Simulation summary

| compound | space group | system | method | remark | result | expt. |
|---|---|---|---|---|---|---|
| V<sub>4</sub>Co<sub>5</sub>Pd | #8 | - | DFT-PBEsol | - | average distance between Co and its 12 nearest neighbours 2.522 angstrom; average distance between Pd and its 12 nearest neighbours 2.577 angstrom | - |
| ScCuOS | #166 | (11-20) face, 9.0 Å thick film | HISS | - | calculated lowest direct band-gap energy E<sub>dir</sub> 2.676 eV | - |
| LiBeAs | P63mc | (11-20) surface, 5.8 Å film | HISS | - | conduction band minimum below the vacuum level 3.66 eV | - |
| Sn<sub>4</sub>S<sub>5</sub> | #87 | (001) face, 5.5 Å thick film | DFT-PBEsol | - | mean nearest-neighbor separation 2.581 angstrom; film thickness t from the outermost nuclear positions 3.217 angstrom; minimum distance between any two atoms 2.560 angstrom | - |
| Nb<sub>2</sub>CrPt<sub>9</sub> | #123 | neutral Pt vacancy defect (Vac<sub>Pt</sub>) (site 2 of 4), 24-atom supercell, elemental reference states | optPBE-vdW | doubtful: it includes the strain energy of another functional's geometry | E<sub>f</sub> 1.55 eV | - |
| W<sub>3</sub>Se<sub>4</sub>STe | #1 | - | GFN1-xTB (tight binding) | doubtful: it relaxed to a cell whose proportions differ from the given one's by over 8% | atomic volume 18.4 Å³ per atom | - |
| PdNiF6 | R-3 | (10-10) surface, 7.1 Å film | DFT-PBEsol | - | magnetic moment per atom 0.18 μB/atom | - |
| normal spinel MgAl<sub>2</sub>O<sub>4</sub> | - | Mg-site Er (Er<sub>Mg</sub>), 1 out of 8 | PBEsol+U | doubtful | M<sub>tot</sub> per cell 2.51 Bohr magnetons; max. atomic spin moment m<sub>s</sub> 2.525 Bohr magnetons | - |
| ordered Mg<sub>0.2</sub>Hg<sub>0.6</sub>Zn<sub>0.2</sub>Te | #160 | - | DFT-HSE06 | - | lattice parameter a 4.569 angstrom; unit cell dimension c 56.02 angstrom; crystal density 6.538 g/cc; mean nearest-neighbor separation 2.780 angstrom; minimum distance between any two atoms 2.674 angstrom | - |
| NbVB2 | I41md | - | RPA@r2SCAN | - | energy of mixing ΔE<sub>mix</sub> (reference states: VB and NbB, both in space group I41/amd) 45.53 meV per atom | - |
| Co<sub>2</sub>Ni<sub>3</sub>Al<sub>2</sub> | #12 | (100) face, 3.7 Å thick film | PBEsol+SOC | - | DOS near E<sub>F</sub> (about ±0.2 eV) 1.416 states/eV per atom; max. atomic spin moment m<sub>s</sub> 1.473 Bohr magnetons; maximum absolute m<sub>orb</sub> over all atomic sites 0.122 Bohr magnetons | - |
| Ca<sub>3</sub>MgO<sub>4</sub> | #65 | O-site S (S<sub>O</sub>) (next to 5 Ca and 1 Mg), 1 out of 16 | DFT-HSE06 | - | calculated largest spacing between adjacent energy levels near the Fermi level 5.032 eV; calculated electronic gap between occupied and empty levels 5.032 eV | - |
| half-Heusler TiIrAs | F-43m | (110) surface, 10.4 Å film | DFT-HSE06 | - | conduction band minimum below the vacuum level 3.98 eV | - |
| Sc<sub>2</sub>Zn | #139 | (100) face, 6.5 Å thick film | DFT-r2SCAN | - | workfunction 3.25 eV | - |
| Sr<sub>2</sub>TaN<sub>3</sub> | #15 | - | r2SCAN+SOC | doubtful: it includes the strain energy of another functional's geometry | formation enthalpy -1.36 eV/atom | - |
| ordered Ta<sub>1.5</sub>Nb<sub>0.5</sub>CoSi<sub>2</sub> | #5 | - | PET-OMat-S (machine-learned potential) | - | formation enthalpy -0.66 eV/atom | - |
| Pb<sub>3</sub>Se<sub>2</sub>Te | #10 | (110) face, 3.8 Å thick film | DFT-HSE06 | - | mean nearest-neighbor separation 2.821 angstrom; film thickness t from the outermost nuclear positions 3.131 angstrom; minimum distance between any two atoms 2.675 angstrom | - |
| Pt5Sn2 | P4/mmm | - | DFT-HSE06 | - | C33 252.8 GPa; C44 87.35 GPa; Poisson's ratio (Hill) 0.341 | - |
| NiB4 | R-3m | (11-20) surface, 7.2 Å film | HSE12s | - | calculated VBM–CBM gap 0.00 eV | - |
| LaCrAs2 | R-3m | - | DFT-r2SCAN | - | magnetic moment per atom 0.74 μB/atom | - |
| ScIrRh<sub>6</sub> | #225 | neutral Sc vacancy defect (Vac<sub>Sc</sub>), 32-atom supercell, elemental reference states | r2SCAN+SOC | - | E<sub>f</sub> 4.10 eV | - |
| ScAgSe2 | P-3m1 | (10-10) surface, 6.7 Å film | LAK | - | conduction band minimum below the vacuum level 3.98 eV | - |
| MgV<sub>2</sub>O<sub>4</sub> | #160 | - | DFT-HSE06 | - | DOS near E<sub>F</sub> (about ±0.4 eV) 0.000 states/eV per atom; max. atomic spin moment m<sub>s</sub> 1.640 Bohr magnetons | MgV2O4 (tetragonally distorted spinel, I-4m2): ordered moment = 0.47 μB (for V, neutron diffraction) |
| ZrMo<sub>4</sub> | #87 | (100) face, 7.2 Å thick film | r2SCAN+rVV10 | - | calculated VBM–CBM gap 0.00 eV | - |
| MgTi | #129 | (101) face, 8.2 Å thick film | DFT-PBEsol | - | E<sub>surf</sub> 1.43 J/m² | - |
| RhPt2 | - | (001) film, about 12 Å thick, with Ni for the outermost Pt | DFT-r2SCAN | doubtful | workfunction 4.79 eV | - |
| BaZn<sub>3</sub>P<sub>3</sub> | #223 | Zn-site In (In<sub>Zn</sub>), 1 out of 12 | DFT-PBEsol | - | DOS near E<sub>F</sub> (about ±0.4 eV) 0.132 states/eV per atom | - |
| La<sub>2</sub>Rh<sub>2</sub>Bi | - | (100) film, thickness: approx. 8 Å, indexing: ordered cell, substitution: Ce for outermost La | DFT-PBEsol | - | workfunction 2.92 eV | - |
| HfPd<sub>5</sub>Al | #123 | neutral Hf-on-Al antisite defect (Hf<sub>Al</sub>), 56-atom supercell, elemental reference states | optB88-vdW | doubtful: it includes the strain energy of another functional's geometry | E<sub>f</sub> 1.40 eV | - |
| CdGa<sub>2</sub>SnO<sub>6</sub> | #15 | (001) face, 5.5 Å thick film | DFT (LDA) | - | conduction band minimum below the vacuum level 5.20 eV | - |
| ordered AlP<sub>0.2</sub>As<sub>0.2</sub>Sb<sub>0.6</sub> | #160 | - | DFT (LDA) | doubtful: it includes the strain energy of another functional's geometry | formation enthalpy -0.26 eV/atom | - |
| double perovskite Sr<sub>2</sub>CuWO<sub>6</sub> | - | (100) face, 10.7 Å thick film | DFT-HSE06 | - | ionisation energy 6.42 eV | - |